{"compound": "SnFe2BaO6", "space_group": "P4/mmm", "method": "r²SCAN+SOC", "remark": "doubtful", "DOS near E_F (about ±0.2 eV) [states/eV per atom]": 0.343}
{"compound": "C12H8Br2AuN4", "space_group": "P-1", "system": "at a pressure of 5 GPa", "method": "HSE06+D3(BJ)", "calculated bandgap [eV]": 0.0}
{"compound": "Ni3Pd4Mo", "space_group": "I4/mmm", "system": "at a pressure of 6 GPa", "method": "r²SCAN", "net magnetization [μB per atom]": 0.2}
{"compound": "MgZn2O3", "space_group": "P-3m1", "system": "+0.8% biaxial strain in the (0001) plane", "experimental value": "MgZn2O3 (alloy, P63mc): band gap 3.99 eV (film, optical transmission)", "method": "HSE06", "calculated minimum vertical band gap [eV]": 3.278, "energy difference ΔE with respect to the unstrained lattice [meV per atom]": 1.307, "avg. in-plane stress (+ = tension) [GPa]": 2.934}
{"compound": "PtCoIrTi", "space_group": "F-43m", "method": "MACE-MPA-0 (machine-learned potential)", "formation energy [eV per atom]": -0.3}
{"compound": "Hf2Zr2CN3", "space_group": "P3m1", "system": "+3% biaxial strain in the (0001) plane, other dimensions held", "method": "r²SCAN", "average nearest-neighbor distance ⟨d_NN⟩ [Å]": 2.313, "minimum first-shell coordination distance d_min of Zr [Å]": 2.314, "longest Zr–X distance (X = first-shell neighbor) [Å]": 2.395}
{"compound": "BiRuTi6", "space_group": "Pm-3", "system": "at a pressure of 6 GPa", "method": "LDA", "remark": "doubtful: the average over energy may be far from the value at the Fermi level itself, and can even change the other way", "DOS near E_F (about ±0.2 eV) [states/eV per atom]": 1.393}
{"compound": "Cu2Sr2SiGe3", "space_group": "Amm2", "method": "optB88-vdW", "DOS near E_F (about ±0.2 eV) [states/eV per atom]": 0.349}
{"compound": "Ni6IrFe", "space_group": "P4/mmm", "method": "PBEsol", "remark": "doubtful", "MAE (positive for easy axis) [meV per atom]": 0.248, "magnetocrystalline anisotropy energy density (positive for an easy axis) [MJ/m³]": 3.596}
{"compound": "Ge3Si4C3", "space_group": "R3m", "method": "PET-OMat-S (machine-learned potential)", "lowest ω_opt(Γ) (< 0 if imaginary) [cm-1]": 64.43}
{"compound": "C6H10N4O", "space_group": "P-1", "method": "rVV10", "electron effective mass [m_e]": 2.62}
{"compound": "NiSr2O4", "space_group": "I4/mmm", "system": "nonmagnetic calculation", "method": "r²SCAN", "DOS near E_F (about ±0.4 eV) [states/eV per atom]": 0.959}